Computed values

Calculations on barium indium tantalate (Fm-3m, cubic) with G0W0@r²SCAN yield a calculated G0W0 band gap of 6.42 eV.
With r²SCAN (on a learned potential's structures, which DFT didn't relax again where its forces were small, with any size correction from that potential's own relaxations), we obtain for Ba3O15Sr2Ta4 (P-3m1, trigonal) a migration energy Em of Cu_i along the easiest route of 0.869 eV.
With r²SCAN+rVV10, we obtain for a neutral V_Al center in AlSiTe (R-3m, rhombohedral) (Al-rich) an E_form of 2.04 eV.
Calculations on the (201) surface of Ga2TeS2 (Cc) with r²SCAN yield a specific surface energy of 0.26 J/m^2.
Calculations on AuS2Sc (R-3m, rhombohedral) with r²SCANh yield an E_f of -1.44 eV/atom.
Calculations on the (102) surface plane of CCr2Si2Th (P4/mmm, tetragonal) with r²SCAN yield a specific surface energy of 1.77 J/m^2.
Calculations on Cu3OPSe3 (Cm, monoclinic) with the study of doping limits (r²SCAN, against HSE06's band edges) yield an n-type Fermi-level limit below EC of 1.21 eV.
With r²SCAN+rVV10, we obtain for Cu8Ge3 (C2/m, monoclinic) an elongation of the equilibrium crystal habit of 1.08, an ECS flatness of 1.06, a percentage area of the main crystallographic form in the equilibrium habit of 38 %, a weighted surface energy of the Wulff shape of 1.212 J/m^2, a 5 nm particle formation energy of 0.170 eV/atom and a Wadell sphericity of the Wulff polyhedron of 0.92.
With r²SCAN, we obtain for Zr2As3Se (P4mm) a density ρ of 6.90 g/cc, an energy above the convex hull of competing phases of 37 meV/atom, a cohesive energy of the solid of 4.83 eV/atom and a N(EF) of 0.20 per eV per atom.
With r²SCAN, we obtain for Sc2OsGa (P4/mmm) a surface energy of the most stable facet and termination of 0.91 J/m^2 and a Φ (lowest-energy face, lowest-energy termination) of 3.01 eV.
Calculations on the (116) surface plane of AsCuGa2Te2 (I-4m2, tetragonal) with r²SCAN yield a specific surface energy of 0.45 J/m^2.
Calculations on the (01-12) surface plane of GaGeSb (P-3m1, trigonal) with r²SCAN+rVV10 yield an ionisation energy of 4.62 eV.
With HSE, we obtain for B4Dy2O9 (P-1, triclinic) (remark: 4f levels left out) a calculated band gap of 7.52 eV.
Calculations on RbCu2Sb2 (C2/m) with r²SCAN yield a net magnetic moment μ of 0.00 μB per atom.
Calculations on the (100) surface plane of ZnZr2 (I4/mmm, tetragonal) with r²SCAN yield a work function φ of 3.58 eV.
With r²SCAN+rVV10, we obtain for Ba2In2O5 (Ima2) an E_f of -2.38 eV/atom.
Calculations on PbTb4Te3 (Pm-3m, cubic) with r²SCAN+rVV10 yield a compression modulus of 68 GPa.
Calculations on the (212) surface plane of Al24RuTi7 (P4/mmm, tetragonal) with r²SCAN yield a specific surface energy of 1.76 J/m^2.
With r²SCAN, we obtain for the (130) surface plane of Hf4LaN6 (Cmcm, orthorhombic) (slab: large) an energy of hydrogen adsorption with the regularized-restored SCAN (r²SCAN) functional of -0.543 eV.
When AlAs (F-43m) is measured, the smallest direct gap is 2.9 eV (zinc blende, photoresponse of surface barrier contact). Calculations on zinc-blende aluminum arsenide (F-43m, cubic) with evGW0 from r²SCAN yield a minimum vertical QP gap in eigenvalue-only self-consistent GW with fixed W (evGW0) of 3.34 eV.
With r²SCAN, we obtain for the (22-1) surface plane of CsN2O6 (C2/c, monoclinic) a specific surface energy of 0.10 J/m^2.
With r²SCAN, we obtain for Cu2S2SeZr (C2/m, monoclinic) a density ρ of 4.96 g/cc, an energy above the convex hull of competing phases of 2 meV/atom and a cohesive energy of the solid of 4.63 eV/atom.
With HSE06+D3, we obtain for BrCu2S (I-42d, tetragonal) a largest local moment of 0.26 μ_B and a Js of 0.15 T.
With r²SCAN+rVV10, we obtain for alpha-phosphorus sesquisulfide a shear modulus of elasticity of 6 GPa and a Young's modulus of 15 GPa.
Calculations on the (111) surface plane of half-Heusler BiCoZr (ISPIN = 1) with r²SCAN (remark: may be polar) yield a specific surface energy of 1.69 J/m^2.
Calculations on MoZn7 (Fm-3m, cubic) with revTPSS yield a net magnetic moment μ of 0.00 μB per atom.
With r²SCAN, we obtain for the (100) surface of Ru5Ir4 (I4/mmm) a work function φ of 4.75 eV.
Calculations on BaKMg2Si2 (P4mm, tetragonal) (elements: Mg and Si) with r²SCAN yield a lowest Mg–Si antisite pair formation energy of 0.33 eV.
Calculations on thallium pentaphosphide (Pmc21, orthorhombic) with DD-r²SCANH with spin-orbit coupling yield a calculated band gap of 1.78 eV.
Calculations on LaNi4Zn8 (I4/mmm, tetragonal) with r²SCAN yield a net magnetic moment μ of 0.00 μB per atom.
With r²SCAN+U, we obtain for barium manganate(V) (R-3m, rhombohedral) a shear modulus of elasticity of 35 GPa and a Young's modulus of 91 GPa.
With HSE, we obtain for chalcopyrite cadmium germanium phosphide (I-42d, tetragonal) a formation energy E_f of the most favorable swap defect between two different elements of 1.68 eV.